Computed values

Ta2HfSi6 (C222); GGA-PBEsol; volume: 14.7 Å³ per atom
CuGaS2 (R-3m), ε_biax = -1.5% in the (0001) plane; LDA; computed band gap: 0.00 eV [measured: unstrained CuGaS2 (I-42d): band gap 2.5 eV (77 K, direct, A transition, E parallel c, wavelength derivative reflectivity)]
MgZn3O4 (P3m1), -2.25% biaxial strain in the (10-10) plane; GGA-PBE; computed smallest direct gap: 1.084 eV [measured: Mg0.25Zn0.75O (alloy, wurtzite, P63mc): band gap 3.8 eV (film, 300 K, optical absorption)]
GaAs (F-43m), on the lattice of GaP; B3PW91; computed band gap: 2.25 eV [measured: unstrained GaAs (zincblende, F-43m): band gap 1.42 eV (298 K)]
WMoSe2Te2 (P3m1), ε_biax = +2.25% in the (0001) plane; GGA-PBE; hole mass (harmonic mean over directions): 0.873 m_e
Ag4PdNiSn2 (Pm), ε_biax = +1% in the (001) plane; GGA-PBEsol; lattice constant a: 5.092 Å; lattice constant b: 4.629 Å; lattice constant c: 5.683 Å; density: 10.34 g/cm³; mean distance to the nearest neighbour: 2.773 Å; shortest distance from Sn to its first shell of neighbours: 2.722 Å
Pd2InSb (Pmma), ε_biax = -2% in the (010) plane; GGA-PBE; density of states within about 0.2 eV of the Fermi level: 0.407 states/eV per atom; energy relative to the unstrained cell: 6.449 meV/atom; mean in-plane stress, positive in tension: -2.558 GPa
Cu4ClI3 (Cm), at 2 GPa; PET-OMat-S+D3(BJ) (machine-learned potential); volume: 23.6 Å³ per atom
PbZn4S5 (I-4m2); r²SCAN (remark: doubtful: it includes the strain energy of another functional's geometry); formation energy: -0.82 eV per atom
InGa3Sb4 (P-43m), ε_biax = -2.25% in the (111) plane; MACE-MPA-0 (machine-learned potential); volume: 30.4 Å³ per atom
NaGdO2 (I41/amd), +3% biaxial strain in the (001) plane; GGA-PBE; net magnetic moment: 1.75 μB per atom
MnCoPt2 (Pmmm), uniaxial strain ε = -3.6% along [100]; GGA-PBEsol; computed band gap: 0.00 eV
wurtzite GaP, uniaxial strain ε = +1% along [11-20]; MS2; lowest optical phonon at the zone centre (negative if imaginary): 75.99 cm⁻¹
Ti2HfMoSi4 (Pmm2); GGA-PBEsol; density of states within about 0.2 eV of the Fermi level: 0.640 states/eV per atom
Hg2SSe (P-4m2); PET-MAD-S 1.6 (machine-learned potential); volume: 27.9 Å³ per atom
TaWSe4 (P-6m2); rev-vdW-DF2; volume: 21.3 Å³ per atom
MgCr2S4 (Fd-3m); r²SCAN; net magnetic moment: 0.86 μB per atom
Mg4CdZnO6 (P2/m), 16 GPa; SevenNet-0+D3(BJ) (machine-learned potential); volume: 9.3 Å³ per atom
Li2MnF5 (C2/c), +1% uniaxial strain along [010]; TPSS (remark: not the ground state); net magnetic moment: 0.50 μB per atom
CoCu (P6_3/mmc), uniaxial strain ε = -0.8% along [1-100]; GGA-PBEsol; mean transverse strain: 0.262 %
AgCrSSe (R3m), 1.5 GPa; SCAN; net magnetic moment: 0.75 μB per atom
InGaPSb (R3m), +1.5% biaxial strain in (0001), no Poisson relaxation; GGA-PBEsol; energy relative to the unstrained cell: 5.029 meV/atom; mean in-plane stress, positive in tension: 2.013 GPa
Ba2RuNbO6 (P4/mmm), ε_biax = +2.4% in the (110) plane; r²SCAN; net magnetic moment: 0.12 μB per atom
Zn2SnGeO6 (R3), ε_biax = +0.8% in the (0001) plane; HSE06@PBE; computed smallest direct gap: 3.178 eV